Calculations on IrRh2Pt [I-4m2] with PBEsol yield a volume of 14.0 Å³ per atom.

With BEEF-vdW, we obtain for CaNi3ZnAl [P2/m] (-1% uniaxial strain along [100]) a volume of 15.4 Å³ per atom.

With r2SCAN, we obtain for chalcopyrite copper indium sulfide a volume of 21.2 Å³ per atom. When CuInS2 (I-42d) is measured, the volume is 21.22 Å³/atom (diffraction).

Calculations on HfPd3Zn2 [P4/mmm] with r²SCAN+D3(BJ) yield a volume of 15.3 Å³ per atom.